First-principles data

## monoclinic Sr$_2$NdBiO$_6$ in P2$_1$/c, #14
r2SCAN meta-GGA results
average volume per atom: 15.6 A^3/atom
lab value: volume 15.40 Å³/atom (diffraction)

## Er2Cu(SO4)2(TeO3)2 in P-1
r2SCAN meta-GGA results
average volume per atom: 13.1 A^3/atom
lab value: volume 13.23 Å³/atom (298 K, diffraction)

## rhombohedral NaBa$_3$IrO$_6$ in R$\bar{3}$c, #167
r2SCAN meta-GGA results
average volume per atom: 16.1 A^3/atom
lab value: volume 16.02 Å³/atom (diffraction)

## hexagonal tungsten(IV) selenide (WSe$_2$) in P$\bar{6}$m2, #187
r2SCAN+rVV10 results
average volume per atom: 21.3 A^3/atom
lab value: WSe2 (P63/mmc): volume 20.15 Å³/atom (diffraction)